Computed values

KZn₂BO₃Cl₂ [R32]; r2SCAN + SOC; bandgap (r2SCAN, SOC included): 4.35 eV [experimental value: optical gap 6.39 eV (UV absorption)]
BaCu$_{2}$ZrS$_{4}$ [I222, #23]; r2SCAN + SOC; bandgap (r2SCAN, SOC included): 1.42 eV
Na$_{2}$TlLaCl$_{6}$ [R3, #146]; r2SCAN + SOC; bandgap (r2SCAN, SOC included): 4.17 eV
Ac$_{2}$SiBr$_{2}$ [P-3m1, #164]; r2SCAN + SOC; bandgap (r2SCAN, SOC included): 0.58 eV
MgUB2O7 [Pbcm]; r2SCAN + SOC; bandgap (r2SCAN, SOC included): 2.28 eV
K2BaBe2F8 [R-3m]; r2SCAN + SOC; bandgap (r2SCAN, SOC included): 8.41 eV
BaSr$_{2}$Al$_{2}$P$_{4}$ [C2/m, #12]; r2SCAN + SOC; bandgap (r2SCAN, SOC included): 0.68 eV
TiTl₂I₂Br₄ [#139]; r2SCAN + SOC; bandgap (r2SCAN, SOC included): 1.17 eV
NaBe$_{2}$F$_{5}$ [C2, #5]; r2SCAN + SOC; bandgap (r2SCAN, SOC included): 7.73 eV
pyrochlore Lu2Ti2O7 [Fd-3m]; r2SCAN + SOC; bandgap (r2SCAN, SOC included): 3.06 eV
KTlF$_{3}$ [P-1, #2]; r2SCAN + SOC; bandgap (r2SCAN, SOC included): 2.96 eV
Ti(CO3)2 [P21/c]; r2SCAN + SOC; bandgap (r2SCAN, SOC included): 2.32 eV
wolframite-type MgWO$_{4}$; r2SCAN + SOC; bandgap (r2SCAN, SOC included): 3.78 eV [experimental value: band gap 4.06 eV (wolframite, monoclinic)]
Fr$_{2}$Li$_{3}$Br$_{5}$ [C2/m, #12]; r2SCAN + SOC; bandgap (r2SCAN, SOC included): 4.73 eV
Ca$_{6}$Si$_{2}$NH [P2$_{1}$/c, #14]; r2SCAN + SOC; bandgap (r2SCAN, SOC included): 1.03 eV
(C4H8N10)Cl2·2H2O [P-1]; r2SCAN + SOC; bandgap (r2SCAN, SOC included): 2.43 eV